{"compound": "NaCuMnSe2", "space_group": "P4/nmm, no. 129", "method": "r²SCAN", "max. atomic moment [Bohr magnetons]": 3.94, "volume magnetization μ0M [T]": 0.00, "magnitude of the spin polarisation P at the Fermi energy [%]": 0.0, "magnetic energy difference ΔE = E_other − EFM (lowest-energy other order) [meV per magnetic atom]": -375}
{"compound": "CaMg2Si2", "space_group": "P4/mmm, no. 123", "system": "spin polarization neglected", "method": "r²SCAN", "volumetric mass density [g cm⁻³]": 2.26, "atomisation energy per atom [eV/atom]": 3.29, "density of states at the Fermi energy [per eV per atom]": 0.28}
{"compound": "GdYZr3N5", "space_group": "R3m", "method": "r²SCAN", "volumetric mass density [g cm⁻³]": 7.51, "decomposition energy ΔEd (compound minus competing phases) [meV per atom]": 4, "atomisation energy per atom [eV/atom]": 6.85, "density of states at the Fermi energy [per eV per atom]": 0.27}
{"compound": "As5N2S8Br5", "space_group": "P1, no. 1", "method": "PET-MAD, harmonic (on a structure that the potential relaxed and DFT didn't)", "MLIP-predicted lowest ω_opt(Γ) (< 0 if imaginary) [cm^-1]": 15, "highest zone-centre mode wavenumber from an ML force field neglecting LO/TO splitting [cm^-1]": 1001, "phonon ω_min over cell-doubling q (ML potential, < 0 if imaginary) [cm^-1]": 7, "maximum phonon frequency (machine-learning potential) [cm^-1]": 1001}
{"compound": "TlCl", "space_group": "I4_1/amd, no. 141", "method": "r2SCAN+rVV10", "mean atomic volume [Å3/atom]": 29.7, "observed": "TlCl (Pm-3m): volume = 29.68 Å³/atom (diffraction)"}
{"compound": "K3Ta3O6(BO3)2", "space_group": "P-62m, no. 189", "method": "r²SCAN", "volumetric mass density [g cm⁻³]": 5.54, "decomposition energy ΔEd (compound minus competing phases) [meV per atom]": -17, "atomisation energy per atom [eV/atom]": 6.51, "observed": "density = 5.61 g/cm³ (single crystal, measured density)"}
{"compound": "Li2S", "space_group": "P4/nmm, no. 129", "method": "HSE06", "total magnetic moment per atom [μB/atom]": 0.00}
{"compound": "delafossite CuInO2", "method": "r²SCAN", "mean atomic volume [Å3/atom]": 13.7, "observed": "volume = 13.60 Å³/atom (diffraction)"}